First-principles data

Compound; Symmetry; System; observed; Theory; Remark; Result
ScInSe2; R3m; -; -; LDA; -; N(E) within ~0.2 eV of EF 0.063 states/eV per atom
MoAs2; C2/m; strained +4.5% in shear between [001] and [010]; -; AM05; -; N(E) within ~0.2 eV of EF 0.350 states/eV per atom
MgCu2Cd; Fm-3m; -; -; r²SCAN; -; "N(E) within ~0.2 eV of EF 0.259 states/eV per atom; mean Fermi velocity ⟨vF⟩ 13.06 10⁵ m/s; Voigt–Reuss–Hill shear modulus 35.56 GPa; Hill-averaged Young's modulus 94.50 GPa; elastic stiffness constant C11 107.2 GPa; elastic stiffness constant C12 84.26 GPa"
ordered Ge0.5Si1.5C3; Cm; -; -; GFN1-xTB (tight binding); doubtful: it relaxed to a cell whose proportions differ from the given one's by over 8%; "N(E) within ~0.2 eV of EF 0.374 states/eV per atom; Voigt–Reuss–Hill shear modulus 89.94 GPa; Hill-averaged Young's modulus 229.3 GPa; Hill-averaged Poisson ratio 0.275; polycrystalline longitudinal sound velocity 8.948 km s⁻¹; polycrystalline shear wave velocity 4.986 km s⁻¹"
ScTa2Al4; I4/mmm; -; -; MS-B86bl; -; N(E) within ~0.2 eV of EF 0.393 states/eV per atom
Hf2V3Mn; R-3m; -; -; HISS; -; N(E) within ~0.2 eV of EF 0.722 states/eV per atom
Hf4N; Cmmm; using the Ti4N cell parameters; -; HISS; -; N(E) within ~0.2 eV of EF 0.262 states/eV per atom
TiRuNiAl; F-43m; -; -; GGA-PBEsol; -; "N(E) within ~0.2 eV of EF 0.736 states/eV per atom; mean Fermi velocity ⟨vF⟩ 3.295 10⁵ m/s; orientationally averaged unscreened plasma frequency 4.264 eV; ρ0λ averaged over transport directions 9.607 10⁻¹⁶ Ω m²"
ZrAuGa; P63/mmc; -; -; sX-LDA; -; N(E) within ~0.2 eV of EF 0.624 states/eV per atom
Mo6Sn2O; P-3m1; -; -; LDA; -; N(E) within ~0.2 eV of EF 0.667 states/eV per atom
Ni3In2Se2; R-3m; at 4 GPa; -; r2SCAN+SOC; -; N(E) within ~0.2 eV of EF 0.484 states/eV per atom
RhAs; P63/mmc; using the RhSb cell parameters; -; GGA-PBEsol; -; "N(E) within ~0.2 eV of EF 0.731 states/eV per atom; mean Fermi velocity ⟨vF⟩ 5.299 10⁵ m/s"
VMo2; I4/mmm; -; -; SCAN+rVV10; -; "N(E) within ~0.2 eV of EF 0.489 states/eV per atom; mean Fermi velocity ⟨vF⟩ 7.133 10⁵ m/s"
YNi2B2C; I4/mmm; biaxially strained by +2.4% in the (100) plane, cell otherwise fixed; unstrained YNi2B2C (I4/mmm): plasma energy = 4.25 eV (reflectance and EELS); GGA-PBEsol; -; "N(E) within ~0.2 eV of EF 0.530 states/eV per atom; orientationally averaged unscreened plasma frequency 4.528 eV; ρ0λ averaged over transport directions 9.905 10⁻¹⁶ Ω m²; elastic strain energy 15.82 meV atom⁻¹; average in-plane stress (tensile positive) 9.434 GPa"
Sc3ZrAs2; P-4m2; -; -; MS0; -; N(E) within ~0.2 eV of EF 0.722 states/eV per atom
BaLaIr2Ge6; Amm2; -; -; LDA; -; N(E) within ~0.2 eV of EF 0.315 states/eV per atom
YMn2O6; P-31m; -; -; HSE06; -; "N(E) within ~0.2 eV of EF 0.340 states/eV per atom; spin polarization near the Fermi level 100 %; largest single-site spin moment (m_max) 2.555 Bohr magnetons"
TiPt5P; P4/mmm; -; -; r2SCAN+rVV10; -; N(E) within ~0.2 eV of EF 0.568 states/eV per atom
A15 Ta3Sn; -; (001) biaxial strain, ε = -3.6%; -; LDA; -; "N(E) within ~0.2 eV of EF 0.961 states/eV per atom; elastic strain energy 55.00 meV atom⁻¹; average in-plane stress (tensile positive) -15.66 GPa"
YRh4P3; P4/mmm; -; -; SOGGA; -; N(E) within ~0.2 eV of EF 0.419 states/eV per atom
Fe2Ni2Ga; R-3m; using the Fe2Ni2Al cell parameters; -; HSE12s; -; "N(E) within ~0.2 eV of EF 0.376 states/eV per atom; spin polarization near the Fermi level -49.50 %; largest single-site spin moment (m_max) 3.392 Bohr magnetons"
ZrCoGe2Si2; R3m; -; -; AM05; -; N(E) within ~0.2 eV of EF 0.283 states/eV per atom
Sr2Pd2Ag; Immm; +2.25% shear strain between [010] and [100]; -; TPSS; -; N(E) within ~0.2 eV of EF 0.337 states/eV per atom
Ir2Si3; P-3m1; -; -; OFR2; -; N(E) within ~0.2 eV of EF 0.226 states/eV per atom
NiCo4Pd; P2/m; -; -; HSE06; -; "N(E) within ~0.2 eV of EF 0.262 states/eV per atom; spin polarization near the Fermi level -21.39 %; largest single-site spin moment (m_max) 2.336 Bohr magnetons"
MgPt5; Cmmm; [100] axis strained uniaxially by +1.5%; -; LDA; -; N(E) within ~0.2 eV of EF 0.806 states/eV per atom
La2IrTe; R-3m; -; -; HSE06; -; "N(E) within ~0.2 eV of EF 0.598 states/eV per atom; mean Fermi velocity ⟨vF⟩ 4.406 10⁵ m/s; Voigt–Reuss–Hill shear modulus 30.56 GPa; Hill-averaged Young's modulus 79.57 GPa; elastic stiffness constant C11 107.3 GPa; elastic stiffness constant C12 43.46 GPa"
HfRuTi2N2; Pm; -; -; r²SCAN; -; "N(E) within ~0.2 eV of EF 0.487 states/eV per atom; orientationally averaged unscreened plasma frequency 3.251 eV; ρ0λ averaged over transport directions 15.74 10⁻¹⁶ Ω m²"
HfSc3In4; I4/mmm; -; -; LDA; -; N(E) within ~0.2 eV of EF 1.010 states/eV per atom
AlB; R-3m; -; -; LDA; -; "N(E) within ~0.2 eV of EF 0.193 states/eV per atom; mean Fermi velocity ⟨vF⟩ 12.93 10⁵ m/s; orientationally averaged unscreened plasma frequency 9.621 eV; free-carrier plasma energy in the ab plane 9.878 eV; c-axis Drude plasma frequency 9.087 eV; ρ0λ averaged over transport directions 7.612 10⁻¹⁶ Ω m²"
SrMn2P2; P-3m1; using the CaMn2P2 cell parameters; -; LDA+U; -; "N(E) within ~0.2 eV of EF 0.875 states/eV per atom; spin polarization near the Fermi level -17.52 %; largest single-site spin moment (m_max) 1.288 Bohr magnetons"
Ir2Ni; P-3m1; uniaxial ε_[11-20] = +2%, ε⊥ = 0; -; r²SCAN; -; "N(E) within ~0.2 eV of EF 1.097 states/eV per atom; mean Fermi velocity ⟨vF⟩ 4.400 10⁵ m/s; spin polarization near the Fermi level -22.27 %; largest single-site spin moment (m_max) 0.595 Bohr magnetons; elastic strain energy 9.308 meV atom⁻¹; uniaxial stress σ (positive in tension) 10.83 GPa"